[DFT-PBEsol] FeIr4Si2 (R-3m, no. 166) (remark: doubtful): unit-cell parameter c = 20.19 angstrom
[DFT-r2SCAN] La4Ti3O12 (R-3, no. 148), -2% (11-20) biaxial strain: unit-cell parameter c = 25.68 angstrom, calculated density = 6.484 g/cm³, mean nearest-neighbour (NN) spacing = 2.012 angstrom, min. O–1NN distance = 1.853 angstrom, longest center-to-vertex distance in the O coordination polyhedron = 2.108 angstrom, (11-20) out-of-plane strain = 1.444 % [expt.: unstrained La4Ti3O12 (R-3): a = 5.561, c = 26.24 Å (diffraction)]
[DFT-r2SCAN] YbNi2As2 (I4/mmm), -1% biaxial strain in the (100) plane (remark: doubtful): unit-cell parameter c = 9.804 angstrom
[DFT-PBEsol] FeCo8 (I4/mmm, no. 139), -1.6% uniaxial deformation along [100]: unit-cell parameter c = 3.501 angstrom, calculated density = 9.341 g/cm³, mean nearest-neighbour (NN) spacing = 2.407 angstrom, min. Co–1NN distance = 2.391 angstrom, longest center-to-vertex distance in the Co coordination polyhedron = 2.497 angstrom, mean transverse normal strain = 0.474 %
[DFT-r2SCAN] WVO4 (I4_1md, no. 109), -1.5% uniaxial deformation along [100]: unit-cell parameter c = 5.650 angstrom, calculated density = 7.958 g/cm³, mean nearest-neighbour (NN) spacing = 1.921 angstrom, min. V–1NN distance = 1.856 angstrom, longest center-to-vertex distance in the V coordination polyhedron = 2.159 angstrom, mean transverse normal strain = 0.397 %
[DFT-r2SCAN] SrBi2O6 (P-31m, no. 162), +1% uniaxial deformation along [11-20]: unit-cell parameter c = 5.351 angstrom, calculated density = 6.873 g/cm³, mean nearest-neighbour (NN) spacing = 2.167 angstrom, min. O–1NN distance = 2.117 angstrom, longest center-to-vertex distance in the O coordination polyhedron = 2.126 angstrom, mean transverse normal strain = -0.386 % [expt.: unstrained SrBi2O6 (P-31m): a = 5.541, c = 5.34 Å (diffraction)]
[DFT-r2SCAN] Sc4CoCu2Ga (R-3m, no. 166), -2.4% (10-10) biaxial strain: unit-cell parameter c = 21.83 angstrom, calculated density = 5.508 g/cm³, mean nearest-neighbour (NN) spacing = 2.670 angstrom, min. Ga–1NN distance = 2.832 angstrom, longest center-to-vertex distance in the Ga coordination polyhedron = 3.278 angstrom, (10-10) out-of-plane strain = 2.293 %
[DFT-HSE06] MgHg2Zn3Te6 (P3m1, no. 156), -2.4% (10-10) biaxial strain: unit-cell parameter c = 21.56 angstrom, calculated density = 6.188 g/cm³, mean nearest-neighbour (NN) spacing = 2.684 angstrom, min. Hg–1NN distance = 2.777 angstrom, longest center-to-vertex distance in the Hg coordination polyhedron = 2.789 angstrom, (10-10) out-of-plane strain = 2.193 %